Computed values

crystal & space group & system & expt. & theory & remark & result \\
\hline
Be2C & Fm-3m & - & a = 4.34 Å (CaF2 type) & DFT (PBEsol) & - & lattice parameter a 4.316 Å \\
tetragonal strontium iron arsenide & I4/mmm, No. 139 & - & a = 3.92, c = 12.4 Å (tetragonal, 300 K) & PBE+D3 & - & lattice parameter a 3.892 Å; unit-cell parameter c 11.877 Å \\
chalcopyrite silver selenogallate & I-42d, No. 122 & on the r2SCAN structure & refractive index 2.8 (chalcopyrite), size of the birefringence 0.033 (single crystal, negative uniaxial) & r2SCAN with independent particles and r2SCAN's gap & at long wavelengths & RI 2.83; linear birefringence 0.0319 \\
orthorhombic lanthanum iron oxide & Pnma, No. 62 & - & a = 5.551, b = 7.854, c = 5.545 Å (powder XRD, on the paper's own axes) & revPBE+D3 & - & lattice parameter a 5.613 Å; cell parameter along the b axis 7.854 Å; unit-cell parameter c 5.536 Å \\
rock-salt europium monoselenide & Fm-3m, No. 225 & - & zone-centre LO phonon 182 cm⁻¹ (cubic, 300 K, IR measurement) & PBE+D3 & the same as its TO mode, since it is a metal in this method & LO phonon frequency at Γ 148 cm-1 \\
beta-strontium carbodiimide & - & - & SrCN2 (phase not stated): formation enthalpy -72.5 kcal/mol (298 K) & revPBE+D3 & - & enthalpy of formation -0.9 eV/atom \\
monoclinic manganese thiophosphate & C2/m, No. 12 & - & - & DFT (PBE) & - & enthalpy of formation -0.4 eV/atom \\
Ruddlesden-Popper Ba2S4Zr & - & - & - & LAK & - & cell volume per atom 29 Å3/atom \\
rhombohedral tetraboron carbide & - & on the r2SCAN structure & band gap 2.09 eV (boron carbide, exact stoichiometry not stated; later revised value) & TASK & - & calculated VBM–CBM gap 2.0 eV \\
tetragonal AuCsI3 perovskite & - & - & a = 8.284, c = 12.092 Å (tetragonal distorted perovskite, powder X-ray diffraction) & rev-vdW-DF2 & - & lattice parameter a 8.234 Å; unit-cell parameter c 11.993 Å \\
alpha-manganous sulfide & - & on the r2SCAN structure & - & LC-ωPBE & - & calculated VBM–CBM gap 7.7 eV \\
orthorhombic calcium magnesium silicide & Pnma, No. 62 & - & a = 7.441, b = 4.41, c = 8.292 Å (100 K, diffraction, on the paper's own axes) & optB86b-vdW & - & lattice parameter a 7.414 Å; cell parameter along the b axis 4.408 Å; unit-cell parameter c 8.257 Å \\
face-centered cubic palladium & - & - & shear modulus 44.1 GPa (polycrystal, 293 K), Young's modulus 121 GPa, Poisson's ratio 0.393 (polycrystal, static optical interferometry), C11 224 GPa (single crystal, 298 K), C12 176 GPa (fcc, 298 K) & rVV10 & - & orientation-averaged shear modulus G 43.7 GPa; effective isotropic Young modulus Y 120 GPa; aggregate Poisson's ratio 0.374; c11 188 GPa; c12 144 GPa; c13 144 GPa \\
tetragonal gadolinium dicarbide & I4/mmm, No. 139 & - & - & BEEF-vdW & - & cell volume per atom 15 Å3/atom \\
post-perovskite CaO3Pt & - & - & - & RPBE & - & c33 272 GPa; c44 52.6 GPa; c66 58.4 GPa \\
rock-salt europium sulphide & - & - & C11 130 GPa (ultrasonic velocity), C12 11 GPa (cubic, 77 K) & AM05 & - & orientation-averaged shear modulus G 43.5 GPa; effective isotropic Young modulus Y 104 GPa; aggregate Poisson's ratio 0.201; c11 156 GPa; c12 9.2 GPa; c13 9.2 GPa \\